With RPBE-D3//r²SCAN+rVV10, we obtain for Hf(NEtMe)4 adsorbed on amorphous SiO2 with 4.1 Si-CH3 per nm² (coverage 0.69 per nm², intact) (remark: not checked against measurements; one small patch, and a learned potential made the glass) an adsorption energy, negative when adsorption is favourable of -0.94 eV.
Calculations on reacted SnF4 (split into F3HOSn (with OH from the slab, on O) and F (on Al)) on hydroxylated alpha-phase Al2O3 (0001) with 15.3 × 10¹⁴ bridging OH groups per cm² (0.73 nm⁻² coverage) with r²SCAN on r²SCAN+rVV10 geometries (remark: other products may be lower) yield a ΔVL on adsorption with respect to the adsorbate-free substrate of 1.11 eV.
With transition-state theory on optB88-vdW//r²SCAN+rVV10, we obtain for the reaction AlHMe2 → AlHMe* + Me* (AlHMe2 = hydridodimethylaluminium) on clean Cu(111) (0.88 nm² periodic slab, gas held at 10 Pa) (remark: r2SCAN+rVV10 missed its lab check on sticking probabilities; the product can fall back, so it assumes a further step that takes 1 s; with estimated vibrations) a base-10 logarithm of the per-site net rate in s⁻¹ at 150 °C, assuming no competing reactions of -5.1, a base-10 logarithm of the per-site net rate in s⁻¹ at 250 °C, assuming no competing reactions of -4.3, a base-10 logarithm of the per-site net rate in s⁻¹ at 350 °C, assuming no competing reactions of -5.1 and a base-10 logarithm of the per-site net rate in s⁻¹ at 450 °C, assuming no competing reactions of -6.1.
Calculations on the SiCl3I* → SiCl3* + I* step on the Si-terminated PtSi(011) slab (axes b < a < c) with r²SCAN+rVV10//rev-vdW-DF2 (remark: the same calculation in rev-vdW-DF2 missed its lab check) yield an E_TS − E_IS, with the adsorbed reactant as initial state of 0.41 eV and a transition-state energy referenced to the vapor-phase reactant of -0.13 eV.
Calculations on trifluoroacetylacetone (enol) adsorbed on bare Si(100), with buckled dimers (p(2×2)) (not dissociated, surface concentration 0.85E14 cm-2) with r²SCAN+rVV10 yield an adsorption-induced deformation energy of the surface of 0.39 eV, an adsorbate distortion energy of 3.65 eV, an interaction energy between the distorted adsorbate and distorted surface of -7.01 eV and a ΔE_c,nl on adsorption (nonlocal dispersion term) of -0.42 eV.
With B3LYP-D4/C-PCM, we obtain for the third intermediate in the aqueous cleavage of the Ge-O bond of Ge(OH)F2-OGe(OH)3 (a cluster model of GeO2) by H2O2 (keeping its O-O bond) (3 further explicit waters, etchant at 1 mol/L, associative path; at this point: adduct) a Ge–O distance to the leaving group of 1.853 angstrom.
Calculations on the etch step *HfCl + *O + HCl(g) → *HfCl-Cl + *O-H (HCl splitting its H-Cl bond; once the site has reacted with 1 HCl) on pristine amorphous HfO2 surface (1.19 nm² slab cell) with ωB97M-V//r²SCAN+rVV10 (remark: not checked against measurements; one patch of a glass that a learned potential made) yield an adsorption energy before reaction (negative if bound) of -0.59 eV.
With rev-vdW-DF2 on r²SCAN+rVV10 geometries, we obtain for the reaction Ge-S + H2O → Ge-OH + H-S of one molecule with one Ge-S bond in vitreous GeS2 (one representative site, d(Ge–S) = 2.26 Å, ∠Ge–S–Ge = 82°, attacked Ge bound to 4 S, leaving S to 2 Ge) (remark: not checked against measurements; a learned potential made the glass) a relative energy ΔE of the reactant complex (free gas + empty glass = 0) of -0.01 eV.
Calculations on the gas-phase reaction HfCp2Me2 + H2O → HfCpMe2(OH) + CpH with CCSD(T)//PBE0-D3(BJ) (remark: not checked against measurements; the barrier from the reactants' complex may be much higher) yield a single-step enthalpy of the transition state relative to separated reactants at 298 K of 94.8 kJ mol⁻¹.
With LAK on r²SCAN geometries, we obtain for a Zn atom (bonded to 4 O at 1.92 to 2.02 Å) in InGaZnO4 in a low-density amorphous state at 4.75 g/cm³ (defect-free quenched configuration #5) (remark: such values missed their lab check; a learned potential made the glass) a QCC C_Q for Zn-67 of -5.9 MHz.
With RPBE//rev-vdW-DF2, we obtain for an atomic O adsorbate on Si-terminated t-MoSi2(112) with 16.9 preadsorbed Si/nm² (slab cell with a surface area of 1.24 nm²) (remark: the same calculation in rev-vdW-DF2 missed its lab check on clean surfaces; the surface itself rearranges; the layer rearranges into a lower form than its reference) a reaction energy of formation from gaseous H2O and gaseous H2 of -1.32 eV and an E_ads − E_ads(clean surface), positive if weaker of -0.85 eV.
Calculations on zinc blende ZnO with uncompensated vacancies on 6.25% of the O sites (relaxed lattice, Zn48O45 simulation cell) with r²SCAN+rVV10 (remark: not checked against measurements) yield an a-axis length of 4.494 angstrom.
Calculations on interstitial H near the interface of amorphous Al2O3 on amorphous In3GaZn2O8 (5.8 Å into the amorphous Al2O3 from interface 1, bonded to 1 O at charge +1, bonded to 2 Al at charge -1, Fermi level at the VBM of amorphous In3GaZn2O8, against H2 molecules) with r2SCAN (remark: one site in one model; not checked against measurements) yield a ΔE_f, charge state 0 of 2.45 eV.
Calculations on CsCl-type ZrRu with r2SCAN yield a unit cell dimension a of 3.259 angstrom. Experimentally, it has a = 3.253 Å (diffraction).
Calculations on F at an interstitial site in amorphous Ga-Zn oxide (Ga:Zn = 2:1 at. ratio) (fluoride site at q = -1, bond lengths F–Zn 1.98 Å, F–Ga 2.21 and 2.24 Å, Fermi level at the CBM, relative to ½F2) with r2SCAN (remark: a learned potential made the glass; not checked against measurements; one site in one model; includes a lasting rearrangement of the glass) yield a ΔE_f (charge -1) of -3.45 eV.
Calculations on Gd-substituted Pbca ZrO2 (antipolar orthorhombic), Gd/(all cations) = 6.25%, compensating O vacancy site fraction = 1.56% (lattice-matched to the polar phase's (001) plane under +3% biaxial strain, own minimum-energy orientation, cation disorder from a single Zr30Gd2O63 SQS) with r²SCAN+rVV10 (remark: not checked against measurements; 4f levels left out) yield a computed E_g (counting any defect levels) of 3.86 eV.
Calculations on the aqueous conversion of [SiF4(H2O)2] (octahedral, singlet) to [SiF4] (tetrahedral, singlet) (H₂O(l) used to balance the equation) with r²SCAN-D4/SMD//B3LYP-D4 with no outer waters (remark: not checked against measurements) yield a standard ΔG at 25 °C of 12.7 kJ mol⁻¹.
With PBEsol on rescaled r²SCAN geometries, we obtain for a free-standing 0.99 nm thick (110) film of CuAl2 (I4/mcm, no. 140) (9-layer slab, Al-terminated on both sides, outermost Al–Al interlayer spacing 1.35 Å before relaxation, ordered N adlayer on the top surface at 4.9 atoms/nm², transport along [001] at 300 K) (remark: not checked against measurements) a ballistic conductance per unit width of 6.64 G₀/nm, a conductance per unit cross-section in the ballistic limit of 0.519 ×10¹⁵ S/m², a (G_bal/A)/(G_bal/A)_bulk of 0.454, a ratio of electrical conductivity to that of the bulk for a common constant relaxation time of 0.233 and a fraction of the adsorbate-free film's ballistic conductance along the same lattice direction of 0.560.
With PBEsol + Boltzmann transport with a constant mean free path, we obtain for ZrOsGe (P-62m, no. 189) (structure optimized with r2SCAN) (remark: the same calculation in r2SCAN missed its lab check; so anisotropic that a polycrystal's value can lie far from the mean) an apparent carrier conc. n_Hall at 295 K (from magnitude of avg. R_H) of 0.911 ×10²² cm⁻³ and a Hall mobility per nanometre of carrier mean free path (T = 295 K) of 4.41 cm²/(V s).
Calculations on a silicon vacancy neighboring a chlorine atom occupying a carbon lattice site in 4H-SiC (4H polytype, charge +1, spin 1, on the hexagonal site of Si and the quasi-cubic site of C, about Cs symmetry, nucleus: Cl with 3 Si at 2.26 to 2.29 Å, part of the defect, 3.05 Å from the atom with the most spin) with PBEsol on HSE06 geometries (remark: the isotropic part lacks core polarization; in a test radical the isotropic part was over 25% off the all-electron value) yield a ³⁵Cl isotropic HFCC of -5.70 MHz and a b(³⁵Cl) (with A∥ = a + 2b) of -0.17 MHz.
Calculations on the abstraction reaction HfI4 + SiH3 → HfI3 + SiH3I in the gas phase with transition-state theory with Eckart tunneling on PBE0-D3(BJ)//ωB97X-D3(BJ) (remark: not checked against measurements; a lower saddle may exist; strong spin-orbit coupling is left out) yield a common logarithm of the high-pressure limiting rate coefficient in cm³ molecule⁻¹ s⁻¹ at 100 °C of -18.5, a common logarithm of the high-pressure limiting rate coefficient in cm³ molecule⁻¹ s⁻¹ at 200 °C of -17.5, a common logarithm of the high-pressure limiting rate coefficient in cm³ molecule⁻¹ s⁻¹ at 300 °C of -16.8 and a common logarithm of the high-pressure limiting rate coefficient in cm³ molecule⁻¹ s⁻¹ at 400 °C of -16.4.
With DD-PBE0, we obtain for the O-site N dopant in amorphous InGaZnO (In/Ga/Zn = 2/3/1) (E_F at the conduction band edge, referenced to half the total energies of N2 and O2) (remark: a learned potential made the glass; not checked against measurements, and a related check on crystals missed; a single hole may be bound too weakly) a root-mean-square deviation of the formation energy from its site average, charge 0 of 0.18 eV.
With r²SCAN-D4//ωB97X-D3(BJ), we obtain for the gas-phase ion-pair formation e⁻ + ZrF4(NCMe) → ZrF3(NCMe)⁺ + F⁻ + e⁻ (NCMe: acetonitrile) (remark: not checked against measurements) an E_th (thermochemical, 0 K) of 8.94 eV.
With r2SCAN, we obtain for interstitial aluminum in Al8Mo3 (C2/m, no. 12) (β = 101°) (remark: this method missed its lab check on diffusion in compounds) an a-axis diffusion barrier of 1.25 eV, a diffusion activation energy Q along the a axis, defect formation plus migration, stoichiometric composition at 300 °C of 5.32 eV, a migration energy along the b axis of 0.12 eV and an activation energy Q for diffusion ∥ b, defect formation energy plus migration barrier, stoichiometric compound at 300 °C of 4.19 eV.